Computed values

crystal  symmetry  system  measured  theory  remark  result
BaZrO₃ (barium zirconium oxide)  I4/mcm  -  BaZrO3 (cubic perovskite, Pm-3m): band gap = 4.8 eV (powder, UV-visible spectroscopy)  GW (G₀W₀@r2SCAN)  -  calculated energy gap 4.82 eV
wurtzite indium monoarsenide  P6₃mc  uniaxial strain ∥ [0001]: -0.8%  -  LAK  -  strain energy Es 0.796 meV atom⁻¹; uniaxial stress (+ tensile, − compressive) -0.960 GPa
Ga2S2Te  Cc  +3% uniaxial strain along [100], other dimensions held  -  r²SCAN  -  strain energy Es 3.741 meV atom⁻¹; uniaxial stress (+ tensile, − compressive) 1.458 GPa
Ge₃SeS₅  P3m1  lattice parameters set to Pt₃SeS₅ values  -  rVV10  without LO-TO splitting  highest Γ-point phonon frequency 324 cm⁻¹
Sr₄GeSe₅  I4  -  -  HSEsol  -  softest optical mode frequency at q = 0 (negative if unstable) 30.24 cm⁻¹
Y₂PdCuAl₄  Amm2  -  -  r²SCAN  -  ρ(300 K) 24.0 uOhm cm
Pb₄SSe₃  R3̄m  -  -  rev-vdW-DF2  doubtful: it includes the strain energy of another functional's geometry  formation energy -0.59 eV atom⁻¹
chalcopyrite zinc germanium diphosphide  -  +3.38% shear, axes [100] and [001]  unstrained ZnGeP2 (I-42d): highest zone-centre phonon = 399 cm⁻¹ (optical phonon spectroscopy)  r2SCAN+D3(BJ)  without LO-TO splitting  highest Γ-point phonon frequency 404 cm⁻¹
Sn₂GeC₅  P3m1  -  -  r²SCAN  -  density of states within about 0.2 eV of the Fermi energy 0.042 states/eV per atom
Al4PAs2Sb  R3m  +3% uniaxial strain along [0001], other dimensions held  -  PET-MAD-S 1.6 (machine-learned potential)  -  strain energy Es 8.587 meV atom⁻¹; uniaxial stress (+ tensile, − compressive) 3.817 GPa
HfS₃ (hafnium trisulphide)  P2₁/m  uniaxial strain ∥ [010]: -4.5%  HfS3 (monoclinic ZrSe3-type, P21/m): smallest direct gap = 2.3 eV (nanostructure, UV-vis-NIR absorption)  HSE06+D3(BJ)  -  calculated direct band gap 1.569 eV
Sr₂LuBiO₆  Fm3̄m  -  -  r²SCAN  -  average high-frequency dielectric constant 4.247; mean long-wavelength refractive index 2.061; birefringence (ne − no) 0.000